Computed values

formula; symmetry; system; theory; remark; result; experiment
rock-salt SrS; Fm-3m; -; LDA; -; atomic volume 26 A^3/atom; volume = 27.26 Å³/atom (diffraction)
tetragonal lead(II) titanate; P4mm, tetragonal; -; PBEsol; doubtful; conduction-band effective mass 0.83 m₀; -
ZnIn2; Fm-3m, cubic; -; PBE+SOC; -; atomic volume 25 A^3/atom; -
rock-salt PbSe; Fm-3m; +0.75% biaxial strain in the (001) plane; PBEsol; doubtful: the gap is so narrow that the bands may be inverted; orientationally averaged effective hole mass (harmonic average) 0.096 m₀; unstrained PbSe (Fm-3m): hole mass = 0.34 m_e (300 K)